First-principles data

Formula, Symmetry, System, Method, Result, measured
Mn5Co6Ge, Immm, -1% uniaxial strain along [001], GGA-PBEsol, cell length a 3.977 Å; unit-cell parameter b 5.669 Å; lattice parameter c 11.84 Å; density 8.723 g/cm^3; mean NN distance 2.420 Å; minimum distance from Co to its nearest neighbors 2.415 Å, -
hexagonal Mg4IrPtAl2, P-6m2, ε_biax = -1% in the (0001) plane, r2SCAN meta-GGA, cell length a 4.279 Å; lattice parameter c 8.730 Å; density 6.459 g/cm^3; mean NN distance 2.658 Å; minimum distance from Pt to its nearest neighbors 2.471 Å; longest Pt bond length in the first coordination shell 2.471 Å, -
orthorhombic Tl3GaAlSb5, Imm2, ε_biax = +1.6% in the (010) plane, r2SCAN meta-GGA, cell length a 4.637 Å; unit-cell parameter b 4.515 Å; lattice parameter c 33.05 Å; density 6.329 g/cm^3; mean NN distance 2.786 Å; minimum distance from Ga to its nearest neighbors 2.712 Å, -
Co7Al, Fm-3m, -, GGA-PBEsol, cell length a 6.973 Å; density 8.610 g/cm^3; mean NN distance 2.465 Å; minimum distance from Al to its nearest neighbors 2.465 Å; longest Al bond length in the first coordination shell 2.465 Å, -
tetragonal Hf3Te2, I4/mmm, ε_biax = +2.4% in the (001) plane, r²SCAN+D3(BJ), cell length a 3.767 Å; lattice parameter c 17.92 Å; density 10.33 g/cm^3; mean NN distance 2.962 Å; minimum distance from Te to its nearest neighbors 2.959 Å; longest Te bond length in the first coordination shell 2.972 Å, "unstrained Hf3Te2 (I4/mmm): a = 3.684, c = 17.901 Å (cell quoted from ICSD entry 75936)"
triclinic In5AlAs2P4, P1, ε_biax = +1% in the (010) plane, HSE06 hybrid DFT, cell length a 7.267 Å; unit-cell parameter b 7.200 Å; lattice parameter c 8.074 Å; density 4.682 g/cm^3; mean NN distance 2.498 Å; minimum distance from As to its nearest neighbors 2.473 Å, -
W3Mo3Pt2, P-4m2, -1.2% biaxial strain in the (001) plane, r2SCAN meta-GGA, cell length a 3.921 Å; lattice parameter c 8.028 Å; density 16.54 g/cm^3; mean NN distance 2.773 Å; minimum distance from Mo to its nearest neighbors 2.773 Å; longest Mo bond length in the first coordination shell 2.808 Å, -
trigonal ZrSe2O6, P-3m1, -, r²SCAN+D3(BJ), cell length a 5.560 Å; lattice parameter c 5.284 Å; density 4.051 g/cm^3; mean NN distance 1.733 Å, ZrSe2O6 (phase not stated): density 4.3 g/cm³
niobium trisulfide-I, -, -, HSE06+D3, cell length a 4.949 Å; unit-cell parameter b 6.688 Å; lattice parameter c 9.271 Å; density 4.122 g/cm^3; mean NN distance 2.229 Å; minimum distance from Nb to its nearest neighbors 2.432 Å, "a = 4.963, b = 6.73, c = 9.144 Å (single crystal, single-crystal X-ray diffraction, on the paper's own axes), density 4.143 g/cm³ (distorted ZrSe3 type)"
tetragonal Cr5B3, I4/mcm, under 12 GPa pressure, r2SCAN meta-GGA, cell length a 5.347 Å; lattice parameter c 9.741 Å; density 6.975 g/cm^3; mean NN distance 2.054 Å; minimum distance from Cr to its nearest neighbors 2.122 Å; longest Cr bond length in the first coordination shell 2.225 Å, "Cr5B3 (Cr5B3 type, I4/mcm) at ambient pressure: a = 5.46 Å"
orthorhombic IrIn2BiO8, Cmmm, ε_biax = +0.8% in the (001) plane, r2SCAN meta-GGA, cell length a 6.800 Å; unit-cell parameter b 6.983 Å; lattice parameter c 6.525 Å; density 8.135 g/cm^3; mean NN distance 2.021 Å; minimum distance from In to its nearest neighbors 2.123 Å, -
FeB-type zirconium monogermanide, -, under 2 GPa pressure, r2SCAN meta-GGA, cell length a 7.062 Å; unit-cell parameter b 3.894 Å; lattice parameter c 5.387 Å; density 7.347 g/cm^3; mean NN distance 2.683 Å; minimum distance from Ge to its nearest neighbors 2.631 Å, -
Cd3Zn2Te5, Cm, -1.6% biaxial strain in the (100) plane, r2SCAN meta-GGA, cell length a 15.01 Å; unit-cell parameter b 4.423 Å; lattice parameter c 10.87 Å; density 5.769 g/cm^3; mean NN distance 2.691 Å; minimum distance from Zn to its nearest neighbors 2.627 Å, -
Ag2GeSiTe4, Fmm2, -, HSE06 hybrid DFT, cell length a 8.264 Å; unit-cell parameter b 9.835 Å; lattice parameter c 12.17 Å; density 5.552 g/cm^3; mean NN distance 2.631 Å; minimum distance from Te to its nearest neighbors 2.489 Å, -
tetragonal Li2RaGeSe4, I-42m, -, GGA-PBEsol, cell length a 7.009 Å; lattice parameter c 8.459 Å; density 5.022 g/cm^3; mean NN distance 2.557 Å, -
orthorhombic Fe14CoCd, Cmmm, ε_biax = +1.2% in the (001) plane, r2SCAN meta-GGA, cell length a 5.897 Å; unit-cell parameter b 8.352 Å; lattice parameter c 8.037 Å; density 7.998 g/cm^3; mean NN distance 2.459 Å; minimum distance from Fe to its nearest neighbors 2.390 Å, -